Calculated properties

With r2SCAN, we obtain for an arsenic-on-selenium substitution (As_Se) (next to 2 Cd and 2 Zn) in Cd2ZnSe3 (Imm2) (1/15 substitution) a substitution energy of 2.2 eV.

Calculations on Sr2Ca2SiGe (Imma) with SevenNet-l3i5 (machine-learned potential) yield an isotropic shear modulus μ (Hill approximation) of 14.40 GPa, an E_Hill of 37.57 GPa, a maximum zone-centre vibrational frequency of the computational cell of 228.7 1/cm, a SrCaGe–SrCaSi mixing energy (P4/nmm endmembers as reference) of 0.854 meV/atom, a Poisson's ratio from the Hill-averaged bulk and shear moduli of 0.304 and a polycrystalline P-wave velocity of 4.069 km/s.

With LDA, we obtain for Ir substituting for Pt in A15 Mo3Pt (Pm-3n) (25% Ir) (remark: doubtful) a density of electronic states g(E) within roughly 0.4 eV on either side of the Fermi level of 1.047 states/eV per atom.

Calculations on V2Mn3Al (P4/mmm) with PBEsol yield a density of electronic states g(E) within roughly 0.2 eV on either side of the Fermi level of 0.832 states/eV per atom, a spin polarization near EF of -73.64 %, an isotropic shear modulus μ (Hill approximation) of 102.9 GPa, an E_Hill of 266.0 GPa, a C11 of 385.8 GPa and a C12 of 118.5 GPa.

Calculations on a neutral Ge vacancy in GeSi2 (P63/mmc) (36-atom cell) with r2SCAN yield a mean radial shift ⟨Δr⟩ of the defect's first neighbours (negative if inward) of -0.311 Å and a max. displacement of host atoms of 0.414 Å.

Calculations on a (10-10)-oriented surface of ThPtIn (P-62m) (19.5 Å thick film) with r2SCAN yield a density of electronic states g(E) within roughly 0.2 eV on either side of the Fermi level of 0.584 states/eV per atom.

Calculations on an iron-on-vanadium substitution (Fe_V) in CsV2S2O (P4/mmm) (1/8 substitution) with r2SCAN yield a substitution energy of 2.0 eV.

Calculations on the neutral calcium vacancy (V_Ca) in Sr2CaMoN4 (Pmn2_1) (supercell of 32 atoms) with HSEsol yield a computed largest Eg near the Fermi energy of 2.384 eV, a computed highest occupied to lowest unoccupied eigenvalue gap of 0.097 eV, a total magnetic moment per cell of 2 μB and a maximum local spin moment of 0.408 μB.

With r2SCAN, we obtain for the (110) surface of FeIr2Rh (Pmm2) (4.3 Å film) (remark: not the ground state) a computed Eg of 0.0 eV.

With r2SCAN, we obtain for a neutral Sb vacancy in Sr5Ge2Sb (Fmmm) (32-atom cell) a density of electronic states g(E) within roughly 0.4 eV on either side of the Fermi level of 0.319 states/eV per atom.

Calculations on I substituting for Se (next to 1 Rh and 2 Sb) in a sheet of RhSbSe4 (1 in 24) with SevenNet-0+D3(BJ) (machine-learned potential) yield a substitution energy of -0.5 eV.

Calculations on As substituting for S (site 3 of 4) in RbNbS3 (Cm) (1 in 18) with LDA (remark: doubtful: it includes the strain energy of another functional's geometry) yield a substitution energy of 2.2 eV.

Calculations on TiVN (P3m1) with HISS yield a density of electronic states g(E) within roughly 0.4 eV on either side of the Fermi level of 0.274 states/eV per atom.

With rev-vdW-DF2, we obtain for a slab model of the (001) surface of MgRhZn (around 14 Å in thickness, indices relative to the ordered structure's axes, outermost Mg exchanged for In) a density of electronic states g(E) within roughly 0.2 eV on either side of the Fermi level of 0.476 states/eV per atom.

With r²SCAN+rVV10, we obtain for Cd5Zn3S7Se (P3m1) a computed largest Eg near the Fermi energy of 1.154 eV and a computed highest occupied to lowest unoccupied eigenvalue gap of 1.154 eV.

Calculations on BeMg2Te2Se (Cm) with N12-SX yield a computed Eg of 2.6 eV.

With HSE06, we obtain for a (100)-oriented surface of CaMg2Cu4 (I4/mmm) (16.4 Å thick film) a computed Eg of 0.0 eV.

With r²SCAN+rVV10, we obtain for the neutral nitrogen interstitial (N_i) in Ni6In2C (P4/mmm) (supercell of 36 atoms) (remark: doubtful: the cell's symmetry or starting geometry may have kept it from a lower structure) a density of electronic states g(E) within roughly 0.4 eV on either side of the Fermi level of 0.592 states/eV per atom.

Calculations on the (11-20) surface of YFeGe2 (R-3m) (6.0 Å film) with PBEsol (remark: not the ground state) yield a density of electronic states g(E) within roughly 0.2 eV on either side of the Fermi level of 0.898 states/eV per atom, a spin polarization near EF of -41.49 % and a maximum local spin moment of 2.097 μB.

Calculations on V12Al3Sn (Fm-3) with HSE06 (remark: doubtful: the cell and its end members may not have kept one structure) yield a V3Sn–V3Al mixing energy (Pm-3n endmembers as reference) of 13.92 meV/atom.

With HSE06, we obtain for V5S8 (C2/m) a spin polarization near EF of 68.17 % and a maximum local spin moment of 2.005 μB. Experimentally, V5S8 (C2/m) has an ordered moment of 1.5 μB (for V, neutron diffraction).

Calculations on a (111)-oriented surface of YGa3 (Pm-3m) (9.7 Å thick film) with PBEsol yield a density of electronic states g(E) within roughly 0.2 eV on either side of the Fermi level of 0.386 states/eV per atom.

With BEEF-vdW, we obtain for a (100)-oriented surface of Fe2Ir (C2/m) (12.5 Å thick film) a density of electronic states g(E) within roughly 0.2 eV on either side of the Fermi level of 1.098 states/eV per atom, a spin polarization near EF of -4.50 % and a maximum local spin moment of 2.944 μB.

Calculations on a (110)-oriented surface of Ru2PtCuAl2 (P4/mmm) (6.4 Å thick film) with r2SCAN yield a specific surface energy of 2.0 J/m².